DFT (r2SCAN) predicts that Ni5Cu2Sb in No. 139 has a density ρ of 9.62 g/cm3, an energy above the convex hull of competing phases of 41 meV atom⁻¹, a cohesive energy of the solid of 4.22 eV per atom and a DOS at EF of 0.63 per eV per atom.
r2SCAN+rVV10 predicts that Pb3Bi2Te6 in R-3m has an enthalpy of formation of -0.39 eV per atom.
DFT (r2SCAN) predicts that the (2 0 1) HfZr2N2 surface in No. 12 has a surface energy per unit area of 2.04 J m⁻².
r2SCANh gives Ag3PO4 in P-43n a volume of 13.6 Å^3/atom. In experiments on it, the volume is 13.68 Å³/atom (diffraction).
DFT (r2SCAN) gives CaNb8O14 in Pbam a calculated direct gap Eg^dir of 0.54 eV.
DFT (r2SCAN) gives a dilute Sb impurity in YZr4N6 in No. 63 an antimony heat of solution of 3.15 eV, an enthalpy of solution of Sb at saturation of 3.15 eV and a relaxation volume of the Sb solute of 3.9 Å^3.
r2SCAN+rVV10 gives α-SnO in No. 129 a density ρ of 6.52 g/cm3, an energy above the convex hull of competing phases of 39 meV atom⁻¹ and a cohesive energy of the solid of 4.58 eV per atom. In the lab, it shows a density of 6.446 g/cm³ (tetragonal, 273 K) and a cohesive energy of 4.3 eV per atom (heat of atomization of crystalline solid).
DFT (r2SCAN) predicts that Zr5Al3 in No. 140 (remark: the magnetic order is undecided) has a maximum atomic magnetic moment μ_max of 0.36 Bohr magnetons, a volume magnetization μ0M of 0.18 T, an unsigned degree of spin polarisation at EF of 31 % and a lowest energy among non-FM spin configurations, referenced to FM of 0.0 meV per magnetic atom.
r2SCAN+rVV10 gives Ca6Sn2O in Fm-3m a B0 of 45 GPa.
DFT (r2SCAN) gives Dy2InTe in No. 194 a density ρ of 7.92 g/cm3, an energy above the convex hull of competing phases of 130 meV atom⁻¹ and a DOS at EF of 0.55 per eV per atom.
DFT (r2SCAN) gives CdZn3Se4 in No. 121 a high-frequency dielectric constant ε∞ (r2SCAN) of 6.44.
r2SCAN+DMFT at 600 K with a fixed double counting predicts that Mn5Ge in No. 65 (double counting: fixed, kelvin: 600) has a relative DMFT spectral weight of the magnetic ions at the poorer gap edge (taken as 0 for no gap or a gap set by a wide band) of 0.00 %.
DFT (r2SCAN) predicts that Sc12Ni5Pb in No. 71 has an E_surf for the lowest-energy termination of the most easily formed face of 1.19 J m⁻².
DFT (r2SCAN) predicts that Ba2Ti6O13 in No. 12 has a B0 of 142 GPa.
r2SCAN+rVV10 gives K2CdTe2 in No. 72 a volume of 37.5 Å^3/atom.
DD-RSH-CAM with spin-orbit coupling gives In2Si2O7 in C2/m a calculated excess of the smallest direct bandgap over the fundamental bandgap at the DD-RSH-CAM level of 0.20 eV.
DFT (r2SCAN) predicts that the neutral point defect V_{Al} in Ta4AlC3 in No. 194 (aluminum-rich environment) has a formation enthalpy of 1.91 eV.
r2SCAN+U gives BaCrF5 in No. 19 a shear elastic modulus of 26 GPa and an elastic modulus (E) of 67 GPa.
DFT (r2SCAN) predicts that the (001) surface of Eu3Ti2O5 in Immm (remark: on (001), with the saddle 1.52 eV below the gas) has an Ea(CO2(g) dissociative adsorption, r2SCAN) of 0.00 eV.
r2SCAN+rVV10 gives LiCaN in No. 62 a density ρ of 2.41 g/cm3, an energy above the convex hull of competing phases of -41 meV atom⁻¹ and a cohesive energy of the solid of 3.69 eV per atom.
DFT (r2SCAN) predicts that the (131) surface of Na2ZrO3 in C2/m has a surface energy per unit area of 0.83 J m⁻².
DFT (r2SCAN) gives CaSc2Te4 in No. 166 a density ρ of 4.82 g/cm3, an energy above the convex hull of competing phases of 55 meV atom⁻¹ and a cohesive energy of the solid of 4.27 eV per atom.
r2SCAN+rVV10 gives Zr3NiO in Cmcm a shear elastic modulus of 77 GPa and an elastic modulus (E) of 201 GPa.
r2SCAN+D4 predicts that Sb4Te3Se3 in No. 8 has a shear elastic modulus of 19 GPa and an elastic modulus (E) of 46 GPa.
DFT (r2SCAN) gives the (2 1 0) VCr surface in No. 221 a surface energy per unit area of 2.66 J m⁻².
DFT (r2SCAN) gives the (1 2 1) UAl4 surface in No. 74 a workfunction of 3.91 eV.
DFT (r2SCAN) predicts that SmZn3P3 in No. 194 has an E_form of the lowest-energy stoichiometric antisite pair of 2.16 eV.
DFT (r2SCAN) gives the (4 1 1) CuAu8 surface in No. 139 a surface energy per unit area of 0.97 J m⁻².
hybrid DFT (HSE06) predicts that orthorhombic Ba2SiO4 has a calculated direct gap Eg^dir of 6.42 eV, a density ρ of 5.43 g/cm3 and an energy above the convex hull of competing phases of -67 meV atom⁻¹. When it is measured, the density is 5.4 g/cm³.
DFT (r2SCAN) predicts that PdSeO4 in No. 15 has a shear elastic modulus of 12 GPa and an elastic modulus (E) of 31 GPa.
DFT (r2SCAN) gives the (0 1 0) Pb2Ta2O7 surface in No. 36 an electron affinity (semilocal DFT) of 3.44 eV and an ionisation potential from a semi-local functional of 6.77 eV.
DFT (r2SCAN) gives Sr2NbO4Cl in Pbcm a density ρ of 4.05 g/cm3, an energy above the convex hull of competing phases of 20 meV atom⁻¹ and a cohesive energy of the solid of 5.96 eV per atom.